Computed values

[r²SCAN+rVV10] BaLaZn3 in Cmcm: theoretical density = 5.69 g cm⁻³, formation energy with respect to competing phases = 58 meV atom⁻¹, E_coh = 2.55 eV per atom, N(EF) = 0.98 per eV per atom
[the study of a defect (r²SCAN+rVV10, against HSE06's band edges, with one trapped carrier's self-interaction removed)] Al₂Te₂Se in Imm2, no. 44, Zn atom occupying an Al lattice site: ΔHf of the defect at EF = E_VBM + Eg/2 in its most favorable growth limit = 0.35 eV
[r2SCAN] Ta₅Ge₃ in P4mm, no. 99: largest atom-resolved magnetic moment = 0.11 μ_B, Js = 0.04 T, absolute value of the spin polarization at EF = 6 %, lowest energy among non-FM spin configurations, referenced to FM = 9 meV per magnetic atom
[r2SCAN] Sc₁₅AcTe₁₆ in P3̄m1, no. 164: total magnetic moment per atom = 0.00 Bohr magnetons per atom
[r2SCAN] Ga₂Ho in P6/mmm, no. 191, (101̄1) surface plane: surface formation energy = 1.14 J m⁻²
[PBEsol] Zn₃ReHf₄ in Pmmm, no. 47: volume per atom = 17.3 Å³/atom
[an independent-particle absorption spectrum (r²SCAN, shifted to HSE06's gap)] CaBi7V8O32 in P1, gap: HSE06, wavelength: 589, thickness: 500: calculated absorption onset relative to the band gap = 0.07 eV, index of refraction at 589 nm = 2.47, refractive-index anisotropy at 589 nm = 0.043
[r2SCAN] Zr36Ni11N12I in Pmm2: theoretical density = 7.15 g cm⁻³, formation energy with respect to competing phases = 32 meV atom⁻¹, E_coh = 6.27 eV per atom, N(EF) = 0.53 per eV per atom
[DD-r²SCANH with spin-orbit coupling] GeSeS in P21/c: DD-r2SCANH minimum direct gap minus fundamental gap = 0.33 eV
[r2SCAN] Al₃Ru₂Fe in Cmmm, no. 65, no spin: rigidity modulus = 111 GPa, Young's modulus (Y) = 284 GPa
[r2SCAN] La2Zr4Al3C3 in C2/m: formation enthalpy = -0.67 eV per atom
[r²SCAN+rVV10] Ta₄Co₂Se₁₃ in C2/m, no. 12: formation enthalpy = -0.68 eV per atom
[r2SCAN] W₂TaScC₄ in Pmmn, no. 59: total magnetic moment per atom = 0.00 Bohr magnetons per atom
[r2SCAN] TaSc₄C₄ in R3̄m, no. 166: formation enthalpy = -0.68 eV per atom
[r2SCAN] Pd₉Ni₃Ti₄ in P6₃/mmc, no. 194: theoretical density = 9.83 g cm⁻³, formation energy with respect to competing phases = 40 meV atom⁻¹, E_coh = 4.92 eV per atom, N(EF) = 0.32 per eV per atom
[r2SCAN] Ta7Nb2Au4C6 in P2/m, (001) surface (remark: on (001), next to Au): dissociative adsorption barrier of gas-phase H₂O (r2SCAN) = 1.23 eV, dissociation barrier of adsorbed H₂O (r2SCAN) = 1.51 eV, H₂O dissociation TS energy (r2SCAN) = 1.23 eV, r2SCAN energy of H₂O fragments coadsorbed on neighboring sites = 0.46 eV
[r2SCAN] CuBa₄AsS₃ in P6₃/mmc, no. 194, (101̄6) surface plane: surface formation energy = 0.68 J m⁻²
[r²SCAN+rVV10] BiTeOF₇ in P1̄, no. 2: self-trapping energy EST for electrons = 1.50 eV, electron polaron level below the CBM = 3.15 eV, self-trapping energy EST of an electron polaron on a metal or metalloid atom = 1.50 eV
[r2SCAN] SrMgCdP2 in P21/c: total magnetic moment per atom = 0.00 Bohr magnetons per atom
[HSE06] RbSr₂Y₂Ge₂O₁₂As in I4₁/acd, no. 142: calculated direct gap Eg^dir = 4.92 eV, calculated electronic band gap Eg with SOC included = 4.91 eV, theoretical density = 4.85 g cm⁻³, formation energy with respect to competing phases = 40 meV atom⁻¹
[r2SCAN] Ga₆Mg₃As₈ in Pmm2, no. 25: total magnetic moment per atom = 0.00 Bohr magnetons per atom
[r2SCAN] Pt₅MgSi in P4/mmm, no. 123: rigidity modulus = 70 GPa, Young's modulus (Y) = 190 GPa
[r2SCAN] Ta₂Zr₃N₆ in P3̄m1, no. 164: total magnetic moment per atom = 0.00 Bohr magnetons per atom
[r2SCAN] Sr3Y8CuF32 in P1: rigidity modulus = 31 GPa, Young's modulus (Y) = 81 GPa
[r2SCAN] zinc-blende LaN: volume per atom = 22.0 Å³/atom [measured: LaN (Fm-3m): volume 18.50 Å³/atom (diffraction)]
[r²SCAN+rVV10] InZnPdRh in F4̄3m, no. 216, (221) surface plane: surface formation energy = 1.72 J m⁻²
[r2SCAN] Na2O2 in P-62m: formation enthalpy = -1.20 eV per atom [measured: formation enthalpy -504.6 kJ/mol, or -1.307 eV/atom (298 K)]
[r2SCAN] CuPr₂O₄ in Cmce, no. 64: rigidity modulus = 66 GPa, Young's modulus (Y) = 171 GPa
[r2SCAN] WB₃ in P3̄m1, no. 164: formation enthalpy = -0.29 eV per atom
[r²SCAN+rVV10] TaS in P4/nmm, no. 129, (113) surface plane: work function φ = 4.30 eV
[r²SCAN+U] Cr₂NiO₇ in R3̄, no. 148 (remark: the magnetic order is undecided): total magnetic moment per atom = 0.05 Bohr magnetons per atom
[the study of adsorption in HSE06+D4 (starting from r²SCAN's structures)] Ga₃FeO₆ in P2₁/m, no. 11, (100) surface plane, slab: large: HSE06-D4 adsorption energy of OH = 2.28 eV